{"compound": "scandium indium yttrium nitride Sc3InY2N6", "space_group": "Pmmm", "method": "PBEsol", "transverse speed of sound in a polycrystal [km/s]": 4.659, "elastic Debye temperature [K]": 661.7}
{"compound": "zirconium gold antimonide ZrAu5Sb", "space_group": "P4/mmm", "method": "PBEsol", "remark": "without LO-TO splitting", "highest zone-center phonon frequency [cm⁻¹]": 178}
{"compound": "C2 Ga1 S1 Ti4", "space_group": "P-6m2", "method": "r²SCAN+rVV10", "theoretical band gap [eV]": 0.0}
{"compound": "Sc2Hf3N4", "space_group": "P-3m1", "method": "WC", "formation energy [eV per atom]": -2.1}
{"compound": "B1 hafnium carbide", "system": "uniaxially strained by +1% along [110]", "method": "PET-OMat-S (machine-learned potential)", "volume [Å³ per atom]": 13}
{"compound": "Pb2ScNbO6", "space_group": "P4/mmm", "method": "HSE06", "remark": "doubtful", "mean electron effective mass [electron masses]": 0.46}
{"compound": "intermetallic NbLiCu4", "space_group": "F-43m", "method": "PET-OMat-S (machine-learned potential)", "shear modulus (Hill average) [GPa]": 49.01, "Young's modulus (Hill average) [GPa]": 128.5, "elastic constant C11 [GPa]": 161.1, "elastic constant C12 [GPa]": 88.99, "elastic constant C44 [GPa]": 60.23, "Poisson's ratio (Hill average)": 0.310}
{"compound": "Ag2CdSiSe2Te2", "space_group": "Fmm2", "method": "PET-MAD-S 1.6 (machine-learned potential)", "lowest optical phonon at the zone centre (negative if imaginary) [cm⁻¹]": 26.84}
{"compound": "potassium thallium oxide KTlO2", "space_group": "P6_3/mmc", "system": "at the lattice parameters of KInO2", "method": "r²SCAN+D3(BJ)-ATM", "remark": "without LO-TO splitting", "highest zone-center phonon frequency [cm⁻¹]": 498}
{"compound": "Mg2 S1 Te4 Zn3", "space_group": "R3m", "method": "r²SCANh", "theoretical smallest direct gap [eV]": 1.454}
{"compound": "YGaAl3N5", "space_group": "Imm2", "method": "revTPSS", "hole mass (harmonic mean over directions) [m_e]": 1.196}
{"compound": "AgF (silver fluoride)", "space_group": "P6_3/mmc", "system": "-2.4% isotropic strain within the (0001) plane", "experiment": "unstrained AgF (Fm-3m): smallest direct gap 4.63 eV (single crystal, direct transition at zone centre)", "method": "LAK", "theoretical smallest direct gap [eV]": 0.852}
{"compound": "Sc2O2S", "space_group": "P-3m1", "system": "-1.5% biaxial strain in the (0001) plane", "experiment": "unstrained Sc2O2S (P63/mmc): volume 13.43 Å³/atom (diffraction)", "method": "MACE-MPA-0+D3(BJ) (machine-learned potential)", "volume [Å³ per atom]": 13}
{"compound": "NaSnBr3 (sodium tin bromide)", "space_group": "Cmc2_1", "system": "+0.5% isotropic strain within the (010) plane", "method": "rVV10", "lowest optical phonon at the zone centre (negative if imaginary) [cm⁻¹]": 27.93}
{"compound": "TlSe-type InGaTe2", "system": "pressurized to 1 GPa", "method": "MACE-MPA-0 (machine-learned potential)", "lowest optical phonon at the zone centre (negative if imaginary) [cm⁻¹]": -25.73}
{"compound": "Br2 Cd1 Cl2 Na2", "space_group": "I4/mmm", "method": "WC", "mean electron effective mass [electron masses]": 0.42}
{"compound": "I1 Li6 O5 P1", "space_group": "F-43m", "method": "PBEsol", "theoretical smallest direct gap [eV]": 5.276}
{"compound": "Be1 Se1 Te2 Zn2", "space_group": "P3m1", "method": "TM", "hole mass (harmonic mean over directions) [m_e]": 0.273}
{"compound": "Mg1 S3 Se3 Zn5", "space_group": "P3m1", "method": "PBEsol", "mean electron effective mass [electron masses]": 0.15}
{"compound": "Cu7Ge", "space_group": "Fm-3m", "method": "vdW-DF3-opt1", "volume [Å³ per atom]": 12}
{"compound": "gallium aluminum nitride GaAl2N3", "space_group": "Immm", "system": "uniaxially strained by -2.4% along [010]", "method": "r2SCAN", "lattice constant a [Å]": 2.922, "lattice constant b [Å]": 4.003, "lattice constant c [Å]": 8.774, "density [g/cm³]": 5.362, "mean distance to the nearest neighbour [Å]": 2.002, "shortest distance from Al to its first shell of neighbours [Å]": 2.002}
{"compound": "thortveitite-type scandium pyrogermanate", "system": "-3% isotropic strain within the (100) plane", "experiment": "unstrained Sc2Ge2O7 (C2/m): refractive index 1.847", "method": "r2SCAN", "lowest optical phonon at the zone centre (negative if imaginary) [cm⁻¹]": -29.10, "mean electronic relative permittivity": 3.607, "long-wavelength refractive index (mean over directions)": 1.899}
{"compound": "zirconium platinum silicide ZrPt3Si2", "space_group": "P6/mmm", "system": "at the lattice parameters of ZrCo3Si2", "method": "HSE06", "remark": "without LO-TO splitting", "highest zone-center phonon frequency [cm⁻¹]": 696}
{"compound": "Ca1 Ge2 O2 Sr5", "space_group": "I4/mmm", "method": "r2SCAN", "volume [Å³ per atom]": 25}